Calculated properties

We ran r²SCAN+rVV10 on MgLa2O4 (space group I4/mmm) and found that its cell volume per atom is 13.4 Å³/atom.

We ran LDA on Ni2AgSn (space group Fm-3m) and found that its cell volume per atom is 13.7 Å³/atom.

When Mg2LaTaN4 (space group I-4m2) is calculated with PBEsol, the cell volume per atom is 12.7 Å³/atom.

When LiMg (space group P-6m2) is calculated with r²SCAN, the cell volume per atom is 21.5 Å³/atom.

When HfTa4C5 (space group Immm) is calculated with PBE, the cell volume per atom is 11.5 Å³/atom.

We ran PBEsol on TaO2Br (space group P4/mmm) and found that its cell volume per atom is 19.3 Å³/atom.

We ran PET-OMAD-S (machine-learned potential) on NaYBi6 (space group P4/mmm) (-3% equibiaxial strain in (001)) and found that its cell volume per atom is 28.7 Å³/atom.

We ran MACE-MPA-0 (machine-learned potential) on ordered Ge0.1Si0.9 (space group I-4m2) and found that its cell volume per atom is 20.7 Å³/atom.

We ran r²SCAN on ordered ZnS0.5Te0.5 (space group P3m1) and found that its cell volume per atom is 23.7 Å³/atom.

We ran PET-OMAD-S (machine-learned potential) on SnV2CGe2 (space group I-4m2) (remark: doubtful: it relaxed to a cell whose proportions differ from the given one's by over 8%) and found that its cell volume per atom is 17.4 Å³/atom.

We ran LDA on rock-salt TaC (space group Fm-3m) and found that its cell volume per atom is 10.8 Å³/atom. As measured, it has a volume of 11.04 Å³/atom (diffraction).

We ran vdW-DF-cx on SnGe3Se4 (space group Pm) and found that its cell volume per atom is 24.5 Å³/atom.

We ran PBEsol on ordered W0.8Mo0.2C (space group Cm) (P = 5 GPa) and found that its cell volume per atom is 10.2 Å³/atom.

When PbGe (space group F-43m) is calculated with MACE-MPA-0 (machine-learned potential), the cell volume per atom is 32.1 Å³/atom.

When Ge2SiN4 (space group P21/m) is calculated with PBEsol, the cell volume per atom is 11.7 Å³/atom.

We ran r²SCAN on Y4As2Se3 (space group P-6m2) and found that its cell volume per atom is 27.8 Å³/atom.

We ran revTPSS on B1 TiC and found that its cell volume per atom is 10.1 Å³/atom. Measurements on TiC (Fm-3m) find a volume of 10.13 Å³/atom (diffraction).

When ordered Si0.5Ge0.5 (space group Pmm2) (+2.4% equibiaxial strain in (001)) is calculated with Tersoff (force field), the cell volume per atom is 21.9 Å³/atom.

We ran r²SCAN on fluorite-type IrO2 and found that its cell volume per atom is 9.9 Å³/atom. Experimentally, IrO2 (P42/mnm) has a volume of 10.68 Å³/atom (diffraction).

When Ta2O5 (space group Cmmm) is calculated with PET-MAD-S 1.6+D3(BJ) (machine-learned potential), the cell volume per atom is 13.7 Å³/atom. When Ta2O5 (Pmmm) is measured, the volume is 12.73 Å³/atom (diffraction).

When ordered W0.5Mo0.5O3 (space group P4mm) is calculated with PET-OMat-S (machine-learned potential), the cell volume per atom is 14.3 Å³/atom.

We ran PBE on ordered In0.5Al0.5N (space group P3m1) and found that its cell volume per atom is 13.3 Å³/atom.

We ran rSCAN on Hf2CN (space group R-3m) and found that its cell volume per atom is 11.9 Å³/atom.

We ran PBE on β-CoAl (P = 3 GPa) and found that its cell volume per atom is 11.5 Å³/atom.